Simulation summary

SrZnWO5 (space group C2/c) / HISS (remark: without LO-TO splitting) / highest zone-center phonon frequency: 975 cm⁻¹
CuLaO (space group P4/nmm, #129) / r²SCAN (remark: without LO-TO splitting) / highest zone-center phonon frequency: 462 cm⁻¹
CrNi₈V (space group P4/m, #83), under biaxial strain of -1.2% in the (001) plane / r²SCAN (remark: without LO-TO splitting) / highest zone-center phonon frequency: 288 cm⁻¹
Hf₂Sn (space group Cmmm, #65), under biaxial strain of -1% in the (100) plane / r²SCAN (remark: without LO-TO splitting) / highest zone-center phonon frequency: 180 cm⁻¹
CdSn3O4 (space group Pmm2) / rVV10 (remark: without LO-TO splitting) / highest zone-center phonon frequency: 472 cm⁻¹
AuI₄Rb₅ (space group I4/mmm, #139), ε_biax = +1.5% in the (001) plane, all other strains zero / PBEsol (remark: without LO-TO splitting) / highest zone-center phonon frequency: 90 cm⁻¹
dicalcium cuprate (Ca₂CuO₃) (space group Immm, #71), under biaxial strain of -2% in the (100) plane / PBEsol (remark: without LO-TO splitting) / highest zone-center phonon frequency: 732 cm⁻¹ [expt.: unstrained Ca2CuO3 (Immm): highest zone-centre phonon = 670 cm⁻¹ (powder, FTIR transmission)]
CdILiTe (space group R3m, #160) / LDA (remark: without LO-TO splitting) / highest zone-center phonon frequency: 343 cm⁻¹
ScZrRhCu (space group F-43m), +0.75% biaxial strain in the (001) plane / HSE06 (remark: without LO-TO splitting) / highest zone-center phonon frequency: 239 cm⁻¹
PbSSeSn (space group Pmm2, #25), ε_biax = +3% in the (100) plane, all other strains zero / SevenNet-l3i5 (machine-learned potential) (remark: without LO-TO splitting) / highest zone-center phonon frequency: 202 cm⁻¹
beta-cristobalite SiO2 (space group I-42d), +1.5% biaxial strain in the (110) plane / MACE-MPA-0 (machine-learned potential) (remark: without LO-TO splitting) / highest zone-center phonon frequency: 1099 cm⁻¹ [expt.: unstrained SiO2 (P42/mnm): highest zone-centre phonon = 966.2 cm⁻¹ (Raman)]
PdRhTi₄ (space group P4/mmm, #123), under biaxial strain of -2% in the (001) plane / HSE06 (remark: without LO-TO splitting) / highest zone-center phonon frequency: 344 cm⁻¹
AuI₂K₃ (space group I4/mmm, #139) / HISS+SOC (remark: without LO-TO splitting) / highest zone-center phonon frequency: 111 cm⁻¹
CrB4 (space group Immm) / PBEsol (remark: without LO-TO splitting) / highest zone-center phonon frequency: 962 cm⁻¹
Ta5Pt (space group Cmmm) / PBEsol (remark: without LO-TO splitting) / highest zone-center phonon frequency: 189 cm⁻¹
AsLiRuTi (space group F-43m, #216) / LDA (remark: without LO-TO splitting) / highest zone-center phonon frequency: 437 cm⁻¹
AlCo₃ (space group Fm-3m, #225) / EAM (force field) (remark: without LO-TO splitting) / highest zone-center phonon frequency: 332 cm⁻¹
ScInAl2N4 (space group P-4m2) / SevenNet-0 (machine-learned potential) (remark: without LO-TO splitting) / highest zone-center phonon frequency: 704 cm⁻¹
Cu₂GeHgSSe₂Te (space group P1, #1) / r²SCAN (remark: without LO-TO splitting) / highest zone-center phonon frequency: 324 cm⁻¹
Co₃In₂W (space group P4/mmm, #123) / PBEsol (remark: without LO-TO splitting) / highest zone-center phonon frequency: 239 cm⁻¹
C₅Si₃Ta₂ (space group P3m1, #156) / PBEsol (remark: without LO-TO splitting) / highest zone-center phonon frequency: 797 cm⁻¹
CaZnPN (space group P4/nmm) / HSE03 (remark: without LO-TO splitting) / highest zone-center phonon frequency: 928 cm⁻¹
HI₂Rb (space group C2/c, #15), in the CsHI₂ lattice / r2SCAN+rVV10 (remark: without LO-TO splitting) / highest zone-center phonon frequency: 859 cm⁻¹
BiO₁₂Y₆ (space group R-3, #148), under biaxial strain of -3% in the (11-20) plane / r²SCAN (remark: without LO-TO splitting) / highest zone-center phonon frequency: 670 cm⁻¹